Computed values

At the r2SCAN level, Cu1 Ir2 O5 (Cmmm, orthorhombic) shows a crystal density of 9.51 g/cm³, an energy relative to competing phases of 70 meV/atom, a cohesive energy of 4.88 eV per atom and an electronic DOS g(E_F) of 0.45 per eV per atom. At the r2SCAN+U level, Fe2 Ga2 O8 V1 (C2/m, monoclinic) shows a bulk modulus B of 168 GPa. At the r2SCAN level, Ba1 Ho1 Li3 O4 (P-42m, tetragonal) shows a formation enthalpy of -2.5 eV per atom. At the r2SCAN level, Al3 Hf1 Si1 (Cmcm, orthorhombic) shows a volume per atom of 17 Å3/atom. According to r2SCAN, Cu3 In1 O6 (Ia-3, cubic) has a crystal density of 6.15 g/cm³, a cohesive energy of 3.89 eV per atom and an electronic DOS g(E_F) of 0.596 per eV per atom. According to r2SCAN+rVV10, magnesium cyanamide (Cmcm, orthorhombic) (nonmagnetic calculation) has a crystal density of 2.18 g/cm³ and a cohesive energy of 5.52 eV per atom. According to r2SCAN, Na1 Se6 Ti1 Zr2 (P-31m, trigonal) has a volume per atom of 27 Å3/atom. According to r2SCAN, ditungsten boride (I4/mcm, tetragonal) has a volume per atom of 12 Å3/atom. As measured, W2B (I4/mcm) has a volume of 12.26 Å³/atom (diffraction). At the HSE06 level, BaSrVWO6 (R-3m) shows a volume per atom of 13 Å3/atom. According to r2SCAN, TiPdAu3 (Cm) has a volume per atom of 16 Å3/atom. At the r2SCAN level, the (0001) surface of BaCdPF (P63mc) (remark: may be polar) shows a surface energy σ of 0.4 J m⁻². At the r2SCAN level, Au2 S2 Sr1 (I4₁/amd, tetragonal) shows a magnetization M of 0.0 μ_B/atom.